First-principles data

vdW-DF-cx gives monoclinic ordered Hf$_{0.25}$Zr$_{0.75}$N (C2/m, no. 12) (uniaxially strained by -1.2% along [100]) a density of states within about 0.4 eV of the Fermi energy of 0.301 states/eV per atom.

GFN1-xTB (tight binding) gives TaW2MoS8 (Pmm2) a density of states within about 0.4 eV of the Fermi energy of 0.375 states/eV per atom, a G$_{Hill}$ of 30.88 GPa, a Hill-averaged Young's modulus of 79.32 GPa and an isotropic Poisson ratio (VRH) of 0.284.

PBEsol gives orthorhombic TiNiSi (Pnma, no. 62) (P = 9 GPa) a density of states within about 0.4 eV of the Fermi energy of 0.496 states/eV per atom.

PBEsol gives trigonal C4 Cr3 Ta3 (P3m1, no. 156) a density of states within about 0.4 eV of the Fermi energy of 0.633 states/eV per atom, a spin polarisation near the Fermi level of 21.28 % and a maximum atom-resolved spin moment of 1.494 Bohr magnetons.

r2SCAN predicts that monoclinic Co1 Ni3 Si2 (P2$_1$/m, no. 11) has a density of states within about 0.4 eV of the Fermi energy of 0.490 states/eV per atom.

r2SCAN+D3(BJ) predicts that orthorhombic Nb1 S8 W3 (Imm2, no. 44) has a density of states within about 0.4 eV of the Fermi energy of 0.245 states/eV per atom.

TPSS gives LuMn4Al8 (I4/mmm) (at 4 GPa) a density of states within about 0.4 eV of the Fermi energy of 0.592 states/eV per atom.

SCAN predicts that trigonal C6 Nb1 Ta2 Ti3 (P3m1, no. 156) ((0001) in-plane biaxial strain of +2.4%) has a density of states within about 0.4 eV of the Fermi energy of 0.279 states/eV per atom.

PBEsol predicts that W2ReO9 (P-3m1) has a density of states within about 0.4 eV of the Fermi energy of 0.140 states/eV per atom.

rVV10 predicts that orthorhombic MnTe (manganese monotelluride) (Cmcm, no. 63) ((001) in-plane biaxial strain of +4.5%) has a density of states within about 0.4 eV of the Fermi energy of 0.661 states/eV per atom and a maximum atom-resolved spin moment of 3.665 Bohr magnetons. Experimentally, unstrained MnTe (P63/mmc) has an ordered moment of 4.35 μB (single crystal, for Mn, single-crystal neutron diffraction at 90 K).

PBEsol gives hexagonal WSe$_3$ (tungsten triselenide) (P6/mmm, no. 191) (P = 8 GPa) a density of states within about 0.4 eV of the Fermi energy of 0.736 states/eV per atom.

optB86b-vdW gives monoclinic Na$_2$IrO$_3$ (sodium iridate) (C2/m, no. 12) a density of states within about 0.4 eV of the Fermi energy of 0.499 states/eV per atom, a spin polarisation near the Fermi level of -36.46 % and a maximum atom-resolved spin moment of 0.622 Bohr magnetons. As measured, it has an ordered moment of 0.22 μB (for Ir, at a low temperature, by neutron diffraction, on a single crystal).

PBE gives orthorhombic Hf1 Nb3 O8 (Cmmm, no. 65) a density of states within about 0.4 eV of the Fermi energy of 0.581 states/eV per atom.

TPSS predicts that rhombohedral C8 Ta4 W3 Zr1 (R3m, no. 160) has a density of states within about 0.4 eV of the Fermi energy of 0.387 states/eV per atom.

r2SCAN predicts that hexagonal Nb4 Se8 V1 (P6$_3$/mmc, no. 194) (P = 2 GPa) has a density of states within about 0.4 eV of the Fermi energy of 0.342 states/eV per atom, a spin polarisation near the Fermi level of 15.47 % and a maximum atom-resolved spin moment of 1.842 Bohr magnetons.

PBEsol predicts that orthorhombic Al3 Ni1 Ru2 (Pmmm, no. 47) has a density of states within about 0.4 eV of the Fermi energy of 0.373 states/eV per atom.